DFT results

crystal & symmetry & method & cell volume per atom [Å^3/atom] & experimental value \\
\hline
Ce2Cs2S6Sc & C2/m & r2SCAN+rVV10 & 31.0 & - \\
Er5V2O12 & P-1 & r2SCAN+U & 12.3 & - \\
AgGaLa2Rh & P21/m & r²SCAN & 24.6 & - \\
C18H15N3O & P-1 & r2SCAN+rVV10 & 8.7 & - \\
Cu3BrCl3 & P63/m & r2SCAN+rVV10 & 24.2 & - \\
BaCrN4Y2 & Cmcm & r²SCAN & 15.4 & - \\
MnMo5V6 & Immm & r²SCAN & 14.1 & - \\
OsC6N4H8Cl4 & P-1 & r2SCAN+rVV10 & 12.1 & volume 12.45 Å³/atom (100 K, diffraction) \\